CoNiGe4 (R-3m) (at 7.5 GPa) was studied in LDA, where its density of states within about 0.2 eV of the Fermi level equals 0.273 states/eV per atom.
Within PBEsol+U, sphalerite TeZn ([001], [110] shear strain component = +1.5%) (remark: doubtful) is found to have a static dielectric constant of 11. Measurements on unstrained TeZn (zincblende, F-43m) find a static permittivity of 10.1 (single crystal).
HfSn2O6 (P-31m) (+2.4% uniaxial strain along [0001]) was studied in LDA (remark: without LO-TO splitting), where its highest zone-center phonon frequency equals 716 cm⁻¹.
Mg3HgS2Se2 (R3m) was studied in evGW0@r2SCAN, where its calculated smallest direct gap equals 2.438 eV.
CsRbCa2Bi2 (P4mm) was studied in BLYP (remark: doubtful), where its static dielectric constant equals 14.
orthorhombic Cu$_2$HgSe$_2$SnTe$_2$ (#42) was studied in MACE-MPA-0 (machine-learned potential), where its shear modulus (Hill average) equals 15.03 GPa, its Young's modulus (Hill average) equals 40.46 GPa, its highest zone-centre vibration of the computed cell equals 182.9 cm⁻¹, its energy of mixing from Cu2HgSnTe4 and Cu2HgSnSe4 in the I-42m structure equals 9.041 meV/atom, its Poisson's ratio (Hill average) equals 0.346 and its longitudinal speed of sound in a polycrystal equals 3.192 km/s.
Within GGA-PBEsol, tetragonal Ga$_2$InN$_5$Sc$_2$ (#107) (remark: without LO-TO splitting) is found to have a highest zone-center phonon frequency of 696 cm⁻¹.
Within r²SCAN, tetragonal CsRb$_3$Te$_2$ (#115) is found to have a lowest optical phonon at the zone centre (negative if imaginary) of 42.26 cm⁻¹.
orthorhombic CaMg$_2$S$_3$ (#71) was studied in MACE-MPA-0 (machine-learned potential), where its lowest optical phonon at the zone centre (negative if imaginary) equals 118.5 cm⁻¹.
tetragonal Cd$_2$Hg$_2$Se$_3$Te (#115) was studied in LDA, where its shear modulus (Hill average) equals 15.01 GPa, its Young's modulus (Hill average) equals 41.27 GPa, its elastic constant C11 equals 80.11 GPa, its elastic constant C12 equals 36.54 GPa, its elastic constant C13 equals 48.75 GPa and its elastic constant C33 equals 64.51 GPa.
BaCaAg2Zn2 (P-3m1) was studied in HSE, where its volume equals 26 Å³ per atom.
Hf4IrAu (P4/mmm) (+3% uniaxial strain along [001]) was studied in r²SCAN, where its volume equals 20 Å³ per atom.
Within r²SCAN, L21 Fe$_2$MnSi (-0.8% biaxial strain parallel to (110)) is found to have a net magnetic moment of 0.8 μB per atom. In the lab, unstrained Fe2MnSi (Fm-3m) shows a saturation moment per atom of 0.65 μB (magnetization).
In2CCl2 (P-3m1) was studied in PET-MAD-S 1.6 (machine-learned potential), where its bulk modulus equals 31 GPa.
Within optB88-vdW, orthorhombic NiSi (#59) is found to have a volume of 12 Å³ per atom. As measured, NiSi (Pnma) has a volume of 12.15 Å³/atom (diffraction).
Within HSE, cubic HK$_3$Se (#221) is found to have a calculated band gap of 3.8 eV.
hexagonal HfTe (#186) was studied in GGA-PBEsol, where its energy relative to the P-6m2 structure equals 544.3 meV/atom.
rhombohedral Ge$_2$Na$_5$ (#166) was studied in GGA-PBEsol, where its formation energy equals -0.1 eV per atom.
Within r2SCAN+D3(BJ), trigonal Se$_3$TaTeW (#156) is found to have a density of 8.963 g/cm³, a mean distance to the nearest neighbour of 2.594 Å, a lattice constant a of 3.427 Å, a lattice constant c of 13.29 Å and a mean distance from the Ta site to its 6 nearest neighbours of 2.665 Å.
Sc2Se3 (Pnma) was studied in GGA-PBEsol, where its volume equals 20 Å³ per atom.
Within PBEsol0+SOC, cubic F$_6$HfMg (#225) is found to have a calculated band gap of 10.5 eV.
Within GGA-PBEsol, orthorhombic CdSeTe$_3$Zn$_3$ (#38) (remark: without LO-TO splitting) is found to have a highest zone-center phonon frequency of 196 cm⁻¹.
YAgO2 (P2/m) was studied in HSE (remark: doubtful: it includes the strain energy of another functional's geometry), where its formation energy equals -2.3 eV per atom.
Within GGA-PBEsol, cubic InPtZnZr (#216) is found to have a density of states within about 0.2 eV of the Fermi level of 0.411 states/eV per atom, a mean Fermi velocity of 5.585 10⁵ m/s, a shear modulus (Hill average) of 37.13 GPa, a Young's modulus (Hill average) of 102.6 GPa, an elastic constant C11 of 163.7 GPa and an elastic constant C12 of 134.3 GPa.